First-principles data

1. silver aluminum sulfide AgAlS$_2$ in #156, -0.75% biaxial strain in the (11-20) plane: GGA-PBEsol lowest optical phonon at the zone centre (negative if imaginary) 49.49 cm⁻¹, mean electronic relative permittivity 8.032, long-wavelength refractive index (mean over directions) 2.834 [experiment: unstrained AgAlS2 (chalcopyrite, I-42d): refractive index 2.3]
2. NaGeP in #156: LDA lowest optical phonon at the zone centre (negative if imaginary) 104.9 cm⁻¹
3. Li2InBS4 in I-4: r²SCAN (remark: doubtful) hole mass (harmonic mean over directions) 0.730 m_e
4. ordered Zr$_{0.25}$Ti$_{0.75}$S$_2$ in #166: r²SCAN volume 20.7 Å³/atom
5. Ag-Hf-Ti compound AgHf$_2$Ti in #123: HISS lowest optical phonon at the zone centre (negative if imaginary) 93.58 cm⁻¹
6. Li$_5$Br$_4$F in #166: vdW-DF2 formation energy -2.03 eV/atom
7. beryllium cadmium zinc selenide BeCdZn$_2$Se$_4$ in #8: PET-MAD-S 1.6 (machine-learned potential) volume 22.6 Å³/atom
8. Sb2O2Se in I4/mmm: GGA-PBEsol bulk modulus 95 GPa
9. scandium indium carbide Sc$_4$In$_2$C in #139: MACE-MPA-0 (machine-learned potential) (remark: without LO-TO splitting) highest zone-center phonon 438 cm-1
10. wurtzite ZnS: Stillinger-Weber (force field) (remark: without LO-TO splitting) highest zone-center phonon 473 cm-1 [experiment: ZnS (F-43m): highest zone-centre phonon 277.5 cm⁻¹ (16 K, Raman scattering)]
11. vanadium aluminum carbide V$_2$AlC in #166: PET-OMat-S (machine-learned potential) shear modulus (Hill average) 76.78 GPa, Young's modulus (Hill average) 197.2 GPa, elastic constant C11 296.7 GPa, elastic constant C12 77.91 GPa, elastic constant C13 78.45 GPa, elastic constant C33 308.8 GPa [experiment: V2AlC (P63/mmc): shear modulus 116 GPa (polycrystal, ultrasonic speeds of sound), Young's modulus 277 GPa (polycrystal, sound velocity)]
12. CrVO4-type InVO$_4$, +2.25% shear strain between [010] and [001]: SOGGA11-X computed band gap 6.99 eV